First-principles data

ordered GaAs0.75P0.25 (space group P-43m, #215) by GFN1-xTB (tight binding) => K0 60 GPa
NaLi3Ta4O12 (space group R32) by SevenNet-0 (machine-learned potential) => K0 128 GPa
ordered In0.5Al0.5Sb0.5As0.5 (space group P3m1, #156) by PBEsol (remark: doubtful: the k-mesh, or the interpolation on it, may be too coarse) => K0 53 GPa
In3NAsSb (space group P3m1, #156) by PBE => K0 50 GPa
ordered Ba0.75Sr0.25SiN2 (space group Cm, #8) by PET-MAD-S 1.6 (machine-learned potential) => K0 100 GPa
ordered Sn0.25Si0.75O2 (space group P2, #3) by PBEsol => K0 272 GPa
ordered Al0.5Ga0.5Sb (space group P-4m2, #115) by PBE+D3 => K0 53 GPa
TiHf5N6 (space group P-3m1, #164) by PET-OMat-S (machine-learned potential) => K0 251 GPa
Sn2RbKO3 (space group R-3m, #166) by PBEsol => K0 28 GPa
ordered AlP0.2As0.8 (space group Imm2, #44) by PBE => K0 70 GPa
PdTiSi2 (space group P21/m, #11) by PET-OMat-S (machine-learned potential) => K0 138 GPa
In4AsPO10 (space group P1, #1) by MACE-MPA-0 (machine-learned potential) => K0 85 GPa
AlGa2PAs2 (space group I-4m2, #119) by PET-OMAD-S (machine-learned potential) => K0 69 GPa
ordered Mg0.25Cd0.25Zn0.5S (space group P3m1, #156) by PBEsol => K0 67 GPa
MoNb3Ta4C6 (space group Pm, #6) by PET-OMat-S (machine-learned potential) => K0 264 GPa
Hf3Zr3C4N2 (space group P321) by PET-MAD-S 1.6 (machine-learned potential) => K0 219 GPa
Tl4CdAs4Se (space group R3m, #160) by MACE-MPA-0+D3(BJ) (machine-learned potential) => K0 49 GPa
Re2YGeC (space group Cmcm, #63) by PET-MAD-S 1.6 (machine-learned potential) => K0 190 GPa
Fe2Co2PtNi7 (space group Pmm2) by EAM (force field) => K0 172 GPa
AgLi2 (space group R3m, #160) by PBE => K0 31 GPa
MoO3 (space group P4/nmm) by PBE => K0 78 GPa
tungsten (space group Im-3m, #229) by r2SCAN => K0 322 GPa; vs experimental value: bulk modulus 308 GPa (bcc, earlier compression experiment)
MoTiN2 (space group P-6m2, #187) by SevenNet-l3i5 (machine-learned potential) => K0 272 GPa
ordered Mg0.75Zn0.25O (space group P-43m, #215) by PBEsol => K0 125 GPa
NbTi5C3N3 (space group Cm, #8) by PET-OMat-S (machine-learned potential) => K0 257 GPa
AlGaIn4P6 (space group Pm, #6) by PET-OMat-S (machine-learned potential) => K0 64 GPa
ZrTi3Re8 (space group P3m1) by PET-OMat-S (machine-learned potential) => K0 256 GPa
MgCd3Zn4O8 (space group P3m1) by MACE-MPA-0+D3(BJ) (machine-learned potential) => K0 112 GPa
AuYSe2 (space group P3m1) by PBE => K0 31 GPa
CeFeNiSi (space group Cmcm) by PET-OMat-S (machine-learned potential) => K0 120 GPa
Cu4Ni (space group R-3m, #166) by MACE-MPA-0 (machine-learned potential) => K0 142 GPa
ordered AgInTe0.5Se1.5 (space group Fmm2, #42) by MACE-MPA-0 (machine-learned potential) => K0 39 GPa